cubic perovskite CsHgF3 (Pm-3m): calculated and measured properties

Lattice constant a: calculated: DFT (PBE) 4.673 Å; DFT (PBEsol) 4.579 Å; r2SCAN meta-GGA 4.597 Å | experiment: 4.57 Å (cubic perovskite)
Volume: calculated: DFT-LDA 18.16 Å³/atom; DFT (PBEsol) 19.2 Å³/atom; optB88-vdW 20.04 Å³/atom; PW91 20.05 Å³/atom; PBE0 19.59 Å³/atom; HSEsol 18.75 Å³/atom; PET-OMat-S (machine-learned potential) 20.41 Å³/atom; r2SCAN meta-GGA 19.29 Å³/atom; PET-MAD-S 1.6+D3(BJ) (machine-learned potential) 19.09 Å³/atom; RPBE 21.69 Å³/atom; PET-MAD-S 1.6 (machine-learned potential) 19.29 Å³/atom; PBE+SOC 19.63 Å³/atom; HSE06 hybrid DFT 19.63 Å³/atom; DFT (PBE) 20.4 Å³/atom | experiment: 19.09 Å³/atom (diffraction)